With r²SCAN, we obtain for Ba2Au2Zn (C2/m) (-1.6% biaxial strain in the (001) plane) an average DOS within approximately ±0.2 eV of the Fermi level of 0.621 states/eV per atom, an elastic strain energy of 1.709 meV/atom and an average in-plane stress (σxx + σyy)/2 (tensile > 0) of -0.599 GPa.
Calculations on chalcopyrite AgAlSe₂ (I4̄2d) (-1.6% uniaxial strain parallel to [110]) with HSE06 yield an a-axis length of 5.956 Å, a unit-cell parameter c of 11.10 Å, a mass per unit volume of 4.941 g/cm^3, an average nearest-neighbor distance of 2.459 Å, a min. Ag–1NN distance of 2.659 Å and a longest Ag–neighbour distance in the first coordination sphere of 2.666 Å. As measured, unstrained AgAlSe2 (I-42d) has a = 5.968 Å. As measured, unstrained AgAlSe2 (chalcopyrite, I-42d) has a density of 5.07 g/cm³ (X-ray).
With HISS, we obtain for tetragonal C₄H₁₂Cl₂CuN₂₀ (P4nc) a total magnetic moment per atom of 0.03 μB/atom.
With PBEsol, we obtain for rhombohedral Al₆Ge₅ (R3̄c) an elastic modulus C13 of 38.15 GPa, an elastic modulus C33 of 162.2 GPa, an elastic modulus C44 of 36.32 GPa, a Poisson's ratio (Hill) of 0.258, a longitudinal acoustic velocity (polycrystalline average) of 5.704 km s⁻¹ and a transverse wave speed cT in a polycrystalline solid of 3.258 km s⁻¹.
With r²SCAN, we obtain for rhombohedral Cd₅SSeTe₃ (R3m) ((0001) in-plane biaxial strain of +4.5%) a volume per atom of 33.6 Å³ per atom.
Calculations on rhombohedral B₃In₄P₆Sb (R3m) with PBEsol yield a frequency of the lowest Γ-point optical mode (negative values denote imaginary frequencies) of 33.21 cm^-1.
With PET-OMat-S (machine-learned potential), we obtain for tetragonal CFe₂MnSc (P4/mmm) a frequency of the lowest Γ-point optical mode (negative values denote imaginary frequencies) of 141.3 cm^-1.
Calculations on Ti4C3As (R-3m) with PBEsol yield an average DOS within approximately ±0.2 eV of the Fermi level of 0.415 states/eV per atom.